Calculated properties

hybrid DFT (HSE06) predicts that IrPdZnSn (space group I-4m2, tetragonal) (remark: doubtful: it includes the strain energy of another functional's geometry) has a formation energy of -0.5 eV/atom.
DFT (r2SCAN) gives the (110) face of Sc3Ir2Cu (space group P4/mmm, tetragonal) (6.7 Å thick) an E_vac − EF of 3.9 eV.
DFT (r2SCAN) gives FeIr4Zn (space group P4/mmm, tetragonal) (remark: not the ground state; doubtful) a stiffness matrix element C44 of 108.5 GPa, a Poisson's ratio (Hill) of 0.300, a polycrystalline longitudinal sound velocity of 4.811 km/s, a transverse sound velocity vt of the polycrystalline aggregate of 2.571 km/s and a θD from elastic constants of 356.0 K.
DFT-PBEsol predicts that Mn3Al (space group Pm-3m, cubic) has a calculated bandgap of 0.0 eV.
r2SCAN+rVV10 gives the (001) face of Cd4HgO5 (space group I4/m, tetragonal) (9.4 Å thick) (remark: doubtful: the average over energy may be far from the value at the Fermi level itself, and can even change the other way) a mean density of states in a window of roughly ±0.2 eV centred on EF of 0.280 states/eV per atom.
DFT (r2SCAN) gives the (010) face of MoInO4 (space group Cmmm, orthorhombic) (10.2 Å thick) a magnetization M of 0.2 μB per atom.
DFT (LDA) predicts that IrSnS4 (space group P2/m, monoclinic) has a mean density of states in a window of roughly ±0.2 eV centred on EF of 0.472 states/eV per atom.
r2SCAN+D3(BJ) gives ZrSeHI (space group R3m, rhombohedral) an electron effective mass of 0.84 m0.
DFT-PBEsol predicts that Ba2Rh (space group P-3m1, trigonal) has a bulk modulus B0 of 12 GPa.
HSE06+D3 predicts that SiBiTe3 (space group P-31m, trigonal) has a calculated direct gap Eg,dir of 1.378 eV. When SiBiTe3 (R-3) is measured, the band gap is 0.25 eV (infrared absorption edge).
sX-LDA predicts that the (010) face of SrMgH4 (space group Cmc21, orthorhombic) (19.9 Å thick) has a calculated bandgap of 3.2 eV.
r2SCAN+SOC gives Zr4IrPt7Ag4 (space group Immm, orthorhombic) (middle pair) a mean density of states in a window of roughly ±0.4 eV centred on EF of 0.367 states/eV per atom.
BEEF-vdW predicts that the (11-20) surface of TlAsTe2 (space group R3m) (4.2 Å film) has an electron affinity of 3.9 eV.
hybrid DFT (HSE06) gives the (10-11) face of Ta5Ni8 (space group R-3m, rhombohedral) (12.2 Å thick) a calculated bandgap of 0.0 eV.
DFT (LDA) gives MgHgS2 (space group Cm, monoclinic) an atomic volume of 23 Å3/atom.
DFT (r2SCAN) gives the point defect Re_Au in NbAu2 (space group P6/mmm, hexagonal) (x_Re = 16.7%) a cell length a of 4.616 Å, a lattice parameter c of 2.779 Å, a ⟨dNN⟩ (dopant site, 11-fold coordination) of 2.860 Å and a relative variation of the volume per atom of -0.633 %.
DFT-PBEsol gives LaAgCuGe2 (space group I-4m2) a mean density of states in a window of roughly ±0.4 eV centred on EF of 0.275 states/eV per atom.
v2-sregTM gives the (001) face of CoSeS (space group P213, cubic) (5.6 Å thick) a largest single-site spin moment (m_max) of 0.995 μB.
DFT (LDA) gives the point defect V_S⁰ (site 3 of 3) in NbPtS3Se (space group Pm, monoclinic) (pure-element reservoirs, 24-atom supercell) (remark: doubtful: it includes the strain energy of another functional's geometry) a formation enthalpy of 1.4 eV.
DFT-PBEsol gives Ti5Pd2NiSi8 (space group Pm, monoclinic) a formation energy of -0.6 eV/atom.
mBEEF predicts that the (001) face of Ti6CN2 (space group P42/mnm, tetragonal) (9.1 Å thick) (remark: doubtful: it includes the strain energy of another functional's geometry) has a surface energy σ of 2.7 J/m².
DFT-PBEsol predicts that the (11-20) face of 2H-YCuO2 (3.5 Å thick) has a calculated bandgap of 2.4 eV. Measurements on bulk YCuO2 (phase not stated) find an optical gap of 3.5 eV.
DFT (r2SCAN) gives the (001) face of Nb2RhAu2 (space group Immm, orthorhombic) (14.3 Å thick) a mean density of states in a window of roughly ±0.2 eV centred on EF of 0.899 states/eV per atom.
hybrid DFT (HSE06) predicts that the (010) face of Hf3PTe3 (space group P21/m, monoclinic) (5.7 Å thick) (remark: doubtful: it includes the strain energy of another functional's geometry) has a surface energy σ of 1.0 J/m².
r2SCAN+D3(BJ) predicts that orthorhombic indium tungstate has a formation energy of -2.2 eV/atom.
PBEsol+DMFT predicts that the point defect V_Se⁰ in CrAsSe (space group Pca21, orthorhombic) (24-atom supercell) has a largest local d moment surviving at long times in the paramagnet of 3.510 μB and a largest instantaneous d-shell magnetic moment of 3.702 μB.
PET-OMat-S (machine-learned potential) gives the (11-20) face of Co2Sb3 (space group R-3c, rhombohedral) (9.6 Å thick) a surface energy σ of 0.9 J/m².
DFT-PBEsol gives Al substituting for B in a sheet of AgBSe2 (1 in 8) an electron affinity of 4.1 eV.
hybrid DFT (HSE06) predicts that Mg2RhCoSb2 (space group Ibam, orthorhombic) has a magnetization M of 0.3 μB per atom.
optB88-vdW predicts that the point defect B_i⁰ in zirconium nitride (ZrN) (space group I4/mmm, tetragonal) (+1.6% biaxial strain in the (001) plane, 32-atom supercell) has a mean density of states in a window of roughly ±0.4 eV centred on EF of 0.292 states/eV per atom.
DFT-PBEsol gives the (11-20) face of NaIrS2 (space group P-3m1, trigonal) (7.3 Å thick) an ionization energy of 4.5 eV.
HSE03 predicts that Ti2VFe (space group P4/mmm) has a mean density of states in a window of roughly ±0.2 eV centred on EF of 0.887 states/eV per atom and an average Fermi velocity of 3.763 10⁵ m/s.